We ran TASK on Cd2GeTe4 [I-42m] and found that its computed E_gap is 1.8 eV.

We ran HSE06 on PtAlIn [P4/nmm] and found that its computed E_gap is 0.0 eV.

When CoNi3Cu4 [Cmm2] is calculated with HSE06 (remark: doubtful: the cell isn't fully relaxed), the computed E_gap is 0.0 eV.

We ran HSE06 on Zr8CoNiGa2 [P422] and found that its computed E_gap is 0.0 eV.

When stannite Cu2CdSnSe4 (+4.5% [100]/[001] shear strain) is calculated with HSE06, the computed E_gap is 0.5 eV. Experimentally, unstrained Cu2CdSnSe4 (I-42m) has a band gap of 0.89 eV.

We ran LDA on Nb6FeBi2 [P-62m] and found that its computed E_gap is 0.0 eV.

We ran PBEsol on Na3OsS4 [I4/mmm] and found that its computed E_gap is 0.0 eV.

When Hf3IrAu2Al3 [P-62m] (at 12 GPa) is calculated with vdW-DF2, the computed E_gap is 0.0 eV.

We ran r2SCAN on Tl2Pd3Se4 [Fmmm] (remark: doubtful: so small a gap may close between the k-points) and found that its computed E_gap is 0.1 eV.

We ran HSE12 on CsTe [P-62m] (at 0.5 GPa) and found that its computed E_gap is 1.6 eV.

When In3AuAl3Ge2 [P-62m] ((10-10)-plane biaxial strain: +2.4%, cell clamped out of plane) is calculated with HSE06, the computed E_gap is 0.0 eV.

When Ga5Al3P5As3 [Pm] is calculated with HSE06, the computed E_gap is 1.2 eV.

When Sm4SbSe3 [I4/mmm] ((001)-plane biaxial strain: -3%, cell clamped out of plane) is calculated with r2SCAN, the computed E_gap is 0.0 eV.

We ran HSE06 on Hf4Ta4Ti7Mn [P-43m] (using the Hf4Ta4MnRu7 cell parameters) and found that its computed E_gap is 0.0 eV.

We ran HSE06 on Ir7Sn [Fm-3m] (uniaxial strain ∥ [110]: +0.8%) and found that its computed E_gap is 0.0 eV.

When Ca2YSe3 [P-3m1] is calculated with PBEsol, the computed E_gap is 0.0 eV.